Computed values

Crystal & Symmetry & System & Method & Remark & Result & expt. \\
\hline
cubic perovskite STO & - & - & PBE & - & average high-frequency dielectric constant 6.216 & electronic permittivity 5.1 (cubic perovskite, single crystal, ellipsometry) \\
ZrSSe & No. 156 & - & PBE+D3(BJ) & doubtful & average high-frequency dielectric constant 12.82 & - \\
LaScTe₃ & No. 156 & - & PBE+D3(BJ) & doubtful & average high-frequency dielectric constant 8.117; static refractive index n(0) averaged over directions 2.849 & - \\
ScInSe₃ & No. 156 & - & PBE+D3(BJ) & doubtful & average high-frequency dielectric constant 7.746; static refractive index n(0) averaged over directions 2.783 & - \\
SnSiC₂ & No. 186 & uniaxially strained by -0.5% along [0001] & PBEsol & - & average high-frequency dielectric constant 8.419 & - \\
Mg2CdZnTe4 & Pm & - & PBEsol & doubtful & average high-frequency dielectric constant 7.321 & - \\
potassium aluminum molybdate & No. 164 & - & PBE & - & average high-frequency dielectric constant 3.073; static refractive index n(0) averaged over directions 1.753; Δn (ne − no) -0.046 & - \\
In₄Al₂P₅As & No. 25 & - & PBEsol & doubtful & average high-frequency dielectric constant 10.43; static refractive index n(0) averaged over directions 3.229 & - \\
La2O3 & P6/mmm & - & PBE+D3 & - & average high-frequency dielectric constant 3.664 & La2O3 (P-3m1): electronic permittivity 4 (from refractive index squared) \\
NaAgPdH4 & P4/nmm & - & PBE & doubtful & average high-frequency dielectric constant 5.588 & - \\
gallium(III) nitride & - & (0001) biaxial strain, ε = +0.75% & PBE+D3(BJ) & - & average high-frequency dielectric constant 6.054; static refractive index n(0) averaged over directions 2.461 & unstrained GaN (P63mc): electronic permittivity 5.35, refractive index 2.32 (at 1550 nm) \\
Th3P4-type hafnium(IV) nitride & - & - & PBEsol & doubtful & average high-frequency dielectric constant 11.52; static refractive index n(0) averaged over directions 3.394 & - \\
Sr₂ZrTiO₆ & No. 87 & uniaxially strained by -0.5% along [001] & r2SCAN+D3(BJ)-ATM & - & average high-frequency dielectric constant 4.837; static refractive index n(0) averaged over directions 2.199; Δn (ne − no) 0.018 & - \\
beta-Zr₂N₂S & - & uniaxially strained by +3% along [11̄00] & PBE & - & average high-frequency dielectric constant 9.548; static refractive index n(0) averaged over directions 3.090 & - \\
zinc-blende germanium carbide & No. 216 & - & PBEsol & - & average high-frequency dielectric constant 7.955; static refractive index n(0) averaged over directions 2.820; Δn (ne − no) 0.000 & - \\
InGaAlP₃ & No. 156 & - & PBEsol & doubtful & average high-frequency dielectric constant 10.10; static refractive index n(0) averaged over directions 3.178 & - \\